According to LDA, FeBiO3 (#160) (remark: doubtful: it includes the strain energy of another functional's geometry) has an enthalpy of formation of -1.33 eV/atom. According to LDA, eitelite MgNa2C2O6 has an enthalpy of formation of -2.09 eV/atom. According to SevenNet-0 (machine-learned potential), Sn2HfSr3O9 (#65) has an enthalpy of formation of -2.63 eV/atom. According to PW91, ZrHfC2 (#166) has an enthalpy of formation of -1.03 eV/atom. At the PET-MAD-S 1.6 (machine-learned potential) level, Al2GaScN4 (#6) shows an enthalpy of formation of -1.41 eV/atom. At the SevenNet-0 (machine-learned potential) level, NaIO2F2 (#63) shows an enthalpy of formation of -1.48 eV/atom. In the lab, it shows a formation enthalpy of -848.7 kJ/mol (298 K, solution calorimetry). According to LDA, KYSn2O6 (I-42m) (remark: doubtful: it includes the strain energy of another functional's geometry) has an enthalpy of formation of -2.30 eV/atom. At the r²SCAN level, ZrTi3O8 (Immm) shows an enthalpy of formation of -3.43 eV/atom. According to PET-OMat-S (machine-learned potential), AlCoNb2S2 (#6) has an enthalpy of formation of -0.61 eV/atom. At the GGA-PBE level, LaLuTa2S8 (Cm) shows an enthalpy of formation of -1.27 eV/atom. According to PET-MAD-S 1.6 (machine-learned potential), Sc3Y2N5 (#71) has an enthalpy of formation of -2.06 eV/atom. At the GGA-PBE level, GaFe3Ta2 (#194) shows an enthalpy of formation of -0.27 eV/atom. According to GGA-PBEsol, VLu (#166) (remark: not the ground state) has an enthalpy of formation of 0.63 eV/atom. At the PBE+D3(BJ) level, In2Cd2O5 (#164) shows an enthalpy of formation of -1.28 eV/atom. According to PBE+D3(BJ), NbMoSSe3 (P3m1) has an enthalpy of formation of -0.84 eV/atom. At the LDA level, Zn3Cd4BeTe8 (#6) shows an enthalpy of formation of -0.34 eV/atom. According to GGA-PBEsol, Hf2ZrNbN4 (Cmmm) has an enthalpy of formation of -1.72 eV/atom. At the LDA level, Bi2Sn6AuPd (#3) shows an enthalpy of formation of -0.14 eV/atom. At the LDA level, Sn2PbSrO6 (#123) (remark: doubtful: it includes the strain energy of another functional's geometry) shows an enthalpy of formation of -2.17 eV/atom. According to WC, HgInGaSe4 (Aem2) (remark: doubtful: it includes the strain energy of another functional's geometry) has an enthalpy of formation of -0.45 eV/atom. According to PET-OMAD-S (machine-learned potential), SiMo4Ge7 (Pm) has an enthalpy of formation of -0.28 eV/atom. At the GGA-PBEsol level, HfTi5C3N3 (Cm) shows an enthalpy of formation of -1.45 eV/atom. According to LDA, BTaO4 (I41/amd) has an enthalpy of formation of -3.29 eV/atom. According to GGA-PBEsol, ZrTiPb2O6 (#123) has an enthalpy of formation of -2.41 eV/atom. At the GGA-PBEsol level, TiTaHfCo9 (P4mm) shows an enthalpy of formation of -0.27 eV/atom. At the PW91 level, TiS (#225) (remark: doubtful: it includes the strain energy of another functional's geometry) shows an enthalpy of formation of -1.25 eV/atom. As measured, TiS (P63/mmc) has a formation enthalpy of -65 kcal/mol (298 K). At the GGA-PBEsol level, CrTi2Cs3F12 (#38) shows an enthalpy of formation of -3.07 eV/atom. According to PBE+D3(BJ), MoTiSSe3 (#156) has an enthalpy of formation of -0.89 eV/atom. According to GGA-PBE, Pt4GeSi3 (#6) has an enthalpy of formation of -0.61 eV/atom. According to PET-MAD-S 1.6+D3(BJ) (machine-learned potential), Sn4Se5S3 (#8) (Cm ordering, 50% unlike pairs) has an enthalpy of formation of -0.49 eV/atom. According to PBE+U, Ti6FeLi5O16 (#6) has an enthalpy of formation of -3.05 eV/atom. At the MACE-MPA-0 (machine-learned potential) level, rutile PdO2 shows an enthalpy of formation of -0.43 eV/atom.